Formula & Space group & System & Theory & Remark & Result & measured \\
\hline
Ca$_{3}$SeO$_{6}$ & R-3, rhombohedral & - & HSE12s & - & computed VBM–CBM gap 5.79 eV & - \\
CuHgInTe$_{3}$ & Cm, monoclinic & - & DFT-LDA & - & ΔH$_{f}$ -0.20 eV atom⁻¹ & - \\
ZrCo2Ge3 & I4/mmm & -3% biaxial strain in the (001) plane, other dimensions held & DFT (PBEsol) & - & average DOS within approximately ±0.4 eV of the Fermi level 0.618 states/eV per atom; E$_{strained}$ − E$_{unstrained}$ 30.30 meV/atom; avg. in-plane stress (+ = tension) -11.25 GPa & - \\
CsCdCl2Br & P4/mmm & - & r2SCAN+SOC & - & computed VBM–CBM gap 1.89 eV & - \\
Mg$_{4}$InSe$_{5}$ & I4/mmm, tetragonal & - & DFT (PBEsol) & - & ΔH$_{f}$ -1.08 eV atom⁻¹ & - \\
Mg3NbAu4 & P4/mmm & -1% biaxial strain in the (001) plane & r2SCAN meta-GGA & - & atomic volume 17.3 A^3/atom & - \\
VS$_{2}$H & R3m, rhombohedral & - & DFT-LDA & - & conduction-band effective mass 0.82 m_e & - \\
InTlF$_{6}$ & R-3, rhombohedral & - & PET-MAD-S 1.6 (machine-learned potential) & - & bulk modulus B 28 GPa & - \\
ZrS$_{3}$ & P2$_{1}$/m, monoclinic & - & DFT-LDA & - & computed VBM–CBM gap 0.94 eV & band gap 1.91 eV \\
TiPdS$_{2}$ & P-6m2, hexagonal & - & r2SCAN meta-GGA & - & mass density 5.047 g cm⁻³; mean distance to the closest neighbouring atom 2.316 angstrom; lattice constant a 3.323 angstrom; c 7.512 angstrom; average nearest-neighbor distance at the 6-coordinate Ti site 2.420 angstrom & - \\
VFe$_{8}$ & I4/mmm, tetragonal & +0.75% isotropic strain within the (001) plane & DFT (PBEsol) & doubtful & average DOS within approximately ±0.2 eV of the Fermi level 0.695 states/eV per atom; spin polarisation near the Fermi level 21.77 %; highest spin moment of any atom 2.198 μ_B; E$_{strained}$ − E$_{unstrained}$ 1.072 meV/atom; avg. in-plane stress (+ = tension) 2.197 GPa & - \\
Nb$_{3}$W$_{2}$Mo$_{4}$ & P-3m1, trigonal & - & r2SCAN meta-GGA & - & bulk modulus B 252 GPa & - \\
Si$_{5}$Ge$_{6}$C & Pm, monoclinic & - & PET-OMAD-S (machine-learned potential) & - & ΔH$_{f}$ 0.17 eV atom⁻¹ & - \\
Ca2HfBiO6 & R3 & +2% uniaxial strain along [1-100] & r2SCAN meta-GGA & - & mean lateral strain ε$_{lat}$ -0.688 % & - \\
In$_{5}$GaAlN$_{7}$ & R3m, rhombohedral & uniaxially strained by -0.5% along [0001] & DFT (PBEsol) & - & atomic volume 11.5 A^3/atom & - \\
Sn$_{3}$S$_{2}$Te$_{4}$ & P3m1, trigonal & - & MACE-MPA-0 (machine-learned potential) & doubtful: it includes the strain energy of another functional's geometry & ΔH$_{f}$ -0.17 eV atom⁻¹ & - \\
ScTe & P6$_{3}$/mmc, hexagonal & - & r2SCAN meta-GGA & - & atomic volume 25.4 A^3/atom & volume 24.71 Å³/atom (293 K, diffraction) \\
C$_{7}$H$_{6}$ClNO$_{4}$S & P-1, triclinic & uniaxially strained by -1% along [001] & PET-OMat-S+D3(BJ) (machine-learned potential) & - & E$_{strained}$ − E$_{unstrained}$ -0.010 meV/atom; uniaxial normal stress (compression negative) -0.098 GPa & - \\
Fe$_{2}$CoMn$_{3}$ & P2/m, monoclinic & -1.5% isotropic strain within the (010) plane & optB86b-vdW & - & net magnetic moment μ 0.00 μB per atom & - \\
MoRuCo & P6$_{3}$/mmc, hexagonal & - & r2SCAN meta-GGA & - & lattice constant a 4.154 angstrom; c 5.229 angstrom; mass density 10.88 g cm⁻³; mean distance to the closest neighbouring atom 2.470 angstrom; d$_{min}$(Ru–first shell) 2.614 angstrom; longest center-to-vertex distance in the Ru coordination polyhedron 2.731 angstrom & - \\
SbGaSeTe$_{2}$ & R3m, rhombohedral & - & r2SCAN+D3(BJ) & - & lattice constant a 4.058 angstrom; c 29.58 angstrom; mass density 6.209 g cm⁻³; mean distance to the closest neighbouring atom 2.835 angstrom; d$_{min}$(Sb–first shell) 2.942 angstrom; longest center-to-vertex distance in the Sb coordination polyhedron 2.971 angstrom & - \\
RuCo$_{4}$NiGa$_{2}$ & R-3m, rhombohedral & - & PET-OMat-S (machine-learned potential) & - & Hill shear modulus 40.88 GPa; modulus of elasticity (Hill average) 114.2 GPa; elastic stiffness c11 310.8 GPa; elastic stiffness c12 139.4 GPa; elastic stiffness c13 104.5 GPa; elastic stiffness c33 354.2 GPa & - \\
La$_{4}$Ni$_{3}$PtO$_{10}$ & P-1, triclinic & - & HSE06 hybrid DFT & - & ΔH$_{f}$ -2.47 eV atom⁻¹ & - \\
NbSe2 & P63/mmc & -1.5% uniaxial strain along [1-100] & GFN1-xTB (tight binding) & - & average DOS within approximately ±0.4 eV of the Fermi level 0.992 states/eV per atom; E$_{strained}$ − E$_{unstrained}$ 0.705 meV/atom; uniaxial normal stress (compression negative) -0.956 GPa & - \\